DFT results

Mo2IrB2 (Pnnm), no spin by r2SCAN -> cell volume per atom 11.2 Å³ per atom [measured: Mo2IrB2 (Pnnm): volume = 11.20 Å³/atom (diffraction)]
LiMgH2(BH4) (C2) by r2SCAN -> cell volume per atom 9.0 Å³ per atom
Pd3Se4Cl2 (C2/m) by optB86b-vdW -> cell volume per atom 21.9 Å³ per atom
LuMoF6 (P4/m) by r2SCAN -> cell volume per atom 18.0 Å³ per atom
Ce2Ir4Si3P (P4mm) by PBE -> cell volume per atom 16.8 Å³ per atom
GeP (C2/m) by r2SCAN -> cell volume per atom 26.7 Å³ per atom
Cs2FeNiH6 (Fm-3m) by r2SCAN+rVV10 -> cell volume per atom 14.6 Å³ per atom
Ti3IrN (Pm-3m) by r2SCAN -> cell volume per atom 13.4 Å³ per atom
KMoF4 (C2/c) by HSE06 -> cell volume per atom 16.7 Å³ per atom
Ra3Dy4O9 (R-3c), without spin polarization by r2SCAN -> cell volume per atom 17.5 Å³ per atom
YMnBe (P63/mmc) by r2SCAN -> cell volume per atom 19.2 Å³ per atom
ScIn7 (P4/mmm) by r2SCAN -> cell volume per atom 24.6 Å³ per atom
K2NaAlBi2 (Ibam) by r2SCAN+rVV10 -> cell volume per atom 33.6 Å³ per atom
BaGe2 (Pnma) by r2SCAN -> cell volume per atom 30.6 Å³ per atom [measured: BaGe2 (I41/amd): volume = 27.76 Å³/atom (diffraction)]
demicheleite-(I) (BiSI) (Pnma) by r2SCAN+rVV10 -> cell volume per atom 30.9 Å³ per atom [measured: volume = 29.62 Å³/atom (diffraction)]
KLaGeS4 (P21) by r2SCAN -> cell volume per atom 27.1 Å³ per atom
VTc (Pm-3m) by r2SCAN -> cell volume per atom 13.6 Å³ per atom [measured: volume = 13.77 Å³/atom (diffraction)]
Ba3Ir(CN)3 (P-6) by r2SCAN -> cell volume per atom 22.0 Å³ per atom
Cs2AgAu (Amm2) by PBE -> cell volume per atom 44.1 Å³ per atom
Li5Cu3Re8O32 (P3) by HSE06 -> cell volume per atom 37.5 Å³ per atom
BiCuOTe (P4/nmm) by r2SCAN -> cell volume per atom 19.5 Å³ per atom
YTiCoSn (F-43m) by r2SCAN -> cell volume per atom 19.5 Å³ per atom
TiNbTc (Pnma) by r2SCAN -> cell volume per atom 16.1 Å³ per atom
alpha-CsSb by PBE -> cell volume per atom 49.9 Å³ per atom [measured: volume = 46.16 Å³/atom (diffraction)]
VO (P-62m) by HSE06 -> cell volume per atom 10.6 Å³ per atom [measured: VO (Fm-3m): volume = 8.74 Å³/atom (diffraction)]
ReMn6Ir6 (I4/mmm) by r2SCAN -> cell volume per atom 13.9 Å³ per atom
La2AgInSe3S2 (Cmc21) by r2SCAN+rVV10 -> cell volume per atom 23.9 Å³ per atom
Na2ZrO3 (C2/m) by r2SCAN -> cell volume per atom 12.4 Å³ per atom
KCoS2 (P21/c) by r2SCAN -> cell volume per atom 24.3 Å³ per atom
Li2PtAl (F-43m) by r2SCAN -> cell volume per atom 13.6 Å³ per atom [measured: volume = 13.47 Å³/atom (diffraction)]
RhBe3 (P63/mmc) by PBE -> cell volume per atom 9.4 Å³ per atom
Ba4FeCrO4(CO3)2 (P1) by r2SCAN+U+rVV10 -> cell volume per atom 14.3 Å³ per atom